First-principles data

HSE06 gives tetragonal CuRhAl2 in P4/mmm a volume per atom of 13.2 Å³/atom. GGA-PBEsol predicts that tetragonal ZrV5C6 in P4/mmm has a volume per atom of 9.5 Å³/atom. r2SCAN+D3(BJ)-ATM gives rhombohedral strontium stannate in R-3 a volume per atom of 14.6 Å³/atom. Measurements on SrSnO3 (Pnma) find a volume of 13.07 Å³/atom (diffraction). PET-OMAD-S (machine-learned potential) gives HfPdCuIn in Imm2 a volume per atom of 16.6 Å³/atom. LDA gives cubic RbKBr2 in Fm-3m a volume per atom of 29.8 Å³/atom. r2SCANh+SOC gives GaIn4BAs6 in Cm a volume per atom of 24.5 Å³/atom. PET-MAD-S 1.6 (machine-learned potential) gives hexagonal LaCO3F in P-62m a volume per atom of 12.5 Å³/atom. HSE06 predicts that Hf3ZrTi2Au3Cu3 in Cmm2 has a volume per atom of 17.4 Å³/atom.